{"compound": "CdFeO₂", "space_group": "R-3m", "method": "r2SCAN", "remark": "doubtful: it includes the strain energy of another functional's geometry", "energy of formation [eV/atom]": -1.2}
{"compound": "Cd₂HgS₂Se(11-20) slab", "space_group": "P3m1", "system": "4.3 Å film", "method": "RPBE", "ionization energy [eV]": 5.6}
{"compound": "Zn2TeSe", "space_group": "Cm", "method": "PBE+U", "mean electron mass [m_e]": 0.11}
{"compound": "double perovskite tricalcium tungstate", "experiment": "volume 12.91 Å³/atom (diffraction)", "method": "MACE-MPA-0 (machine-learned potential)", "volume [Å³/atom]": 13}
{"compound": "antifluorite magnesium stannide", "experiment": "formation enthalpy -74 kJ/mol (fluorite structure, relative to gray tin)", "method": "r2SCAN", "energy of formation [eV/atom]": -0.2}
{"compound": "ScInGa₂O₆(10-10) slab", "space_group": "P-3m1", "system": "5.7 Å film", "method": "PBE", "electron affinity [eV]": 4.4}
{"compound": "In₃Ga₂Al₃P₇N", "space_group": "Cm", "method": "PBEsol", "mean distance from P to its 4 nearest neighbours [Å]": 2.419, "mean distance from N to its 4 nearest neighbours [Å]": 2.142}
{"compound": "3C-SiC", "space_group": "F-43m", "system": "N substituting for C, 1 in 27", "method": "PBEsol", "lattice constant a [Å]": 4.351, "mean distance from the doped site to its 4 nearest neighbours [Å]": 1.912, "change in volume per atom [%]": -0.526}
{"compound": "tungsten carbide", "space_group": "R3m", "system": "neutral vacant C site (VC) (site 1 of 2), 28-atom cell", "method": "LDA", "density of states within about 0.4 eV of the Fermi level [states/eV per atom]": 0.418}
{"compound": "VCoB₂(100) slab", "space_group": "I-4m2", "system": "5.9 Å film", "method": "PET-OMat-S (machine-learned potential)", "surface energy [J/m2]": 3.5}
{"compound": "tetradymite-type Sb₂SeTe₂", "system": "2D sheet, 3 layers", "method": "RPBE+D3(BJ)", "electron affinity [eV]": 4.3}
{"compound": "BiSbSeTe2", "space_group": "R3m", "system": "sheet, 1 layer", "method": "HSE06@PBE", "remark": "doubtful", "electron affinity [eV]": 4.1}
{"compound": "Cr₃CuC", "space_group": "Pm-3m", "method": "MACE-MPA-0 (machine-learned potential)", "highest zone-centre vibration of the computed cell [cm⁻¹]": 727.0}
{"compound": "ordered In₀.₇₅Ga₀.₂₅Sb₀.₅P₀.₅", "space_group": "Amm2", "method": "PBE+D3(BJ)", "energy of formation [eV/atom]": -0.1}
{"compound": "Ta₂WMo₂", "space_group": "Fmmm", "method": "PET-OMAD-S (machine-learned potential)", "energy of formation [eV/atom]": 0.0}
{"compound": "platinum digermanide(100) slab", "space_group": "Pnnm", "system": "11.5 Å film", "method": "rSCAN", "density of states within about 0.2 eV of the Fermi level [states/eV per atom]": 0.464}
{"compound": "AgCdIn", "space_group": "Fmmm", "system": "(110) surface, 9.3 Å film", "method": "LDA", "mean distance to the nearest neighbour [Å]": 2.789, "distance between the film's outermost nuclei [Å]": 7.817, "shortest distance between two atoms [Å]": 2.727}
{"compound": "orthorhombic palladium monosilicide(010) slab", "system": "8.7 Å film", "method": "PBE", "surface energy [J/m2]": 1.3}
{"compound": "ordered In₀.₅Al₀.₅As₀.₅Sb₀.₅", "space_group": "P3m1", "method": "PBE", "calculated gap between filled and empty levels [eV]": 0.056}
{"compound": "AgCuIn₄(100) slab", "space_group": "I422", "system": "13.7 Å film", "method": "vdW-DF-cx", "remark": "doubtful: it includes the strain energy of another functional's geometry", "surface energy [J/m2]": 0.8}
{"compound": "AgPd₂AuSn₂(10-10) slab", "space_group": "P-3m1", "system": "16.1 Å film", "method": "LDA", "remark": "doubtful: it includes the strain energy of another functional's geometry", "surface energy [J/m2]": 1.3}
{"compound": "NaLaHfZrO₆", "space_group": "I-4", "method": "PBE", "remark": "doubtful", "mean electron mass [m_e]": 1.26}
{"compound": "indium monotelluride", "space_group": "P6₃/mmc", "system": "2D sheet, 2 layers", "method": "LDA", "ionization energy [eV]": 5.3}
{"compound": "Co₃Pt₂Ni₃", "space_group": "Pmmm", "method": "PBEsol", "density of states within about 0.4 eV of the Fermi level [states/eV per atom]": 1.240, "spin polarisation near the Fermi level [%]": -59.17, "largest spin moment on one atom [μB]": 1.839}
{"compound": "LiBiI₄(110) slab", "space_group": "Imma", "system": "6.3 Å film", "method": "PBEsol", "calculated band gap [eV]": 1.9}
{"compound": "ordered CdS₀.₅Se₀.₅(11-20) slab", "space_group": "R3m", "system": "8.6 Å film", "method": "PBE", "calculated band gap [eV]": 1.5}
{"compound": "Cd2SnGeO6", "space_group": "R3", "method": "r2SCAN", "remark": "doubtful: it includes the strain energy of another functional's geometry", "energy of formation [eV/atom]": -1.6}
{"compound": "AlCu", "space_group": "P4/mmm", "method": "PBEsol", "resistivity times mean free path, ρλ (along c) [10⁻¹⁶ Ω m²]": 6.007}
{"compound": "alpha-cesium chloride(110) slab", "space_group": "Pm-3m", "system": "17.3 Å film", "method": "PBE", "remark": "doubtful: it includes the strain energy of another functional's geometry", "surface energy [J/m2]": 0.1}
{"compound": "ordered Ga₀.₅Al₀.₅P₀.₅Sb₀.₅(11-20) slab", "space_group": "P3m1", "system": "6.1 Å film", "method": "PBE", "remark": "doubtful: it includes the strain energy of another functional's geometry", "surface energy [J/m2]": 0.5}
{"compound": "tantalum metal", "system": "(110)-oriented film, about 9 Å thick, with Ti for the outermost Ta", "method": "PBE", "work function [eV]": 4.0}
{"compound": "ordered In₀.₇₅Ga₀.₂₅Se", "system": "2D sheet", "method": "PBE", "remark": "doubtful", "ionization energy [eV]": 6.0}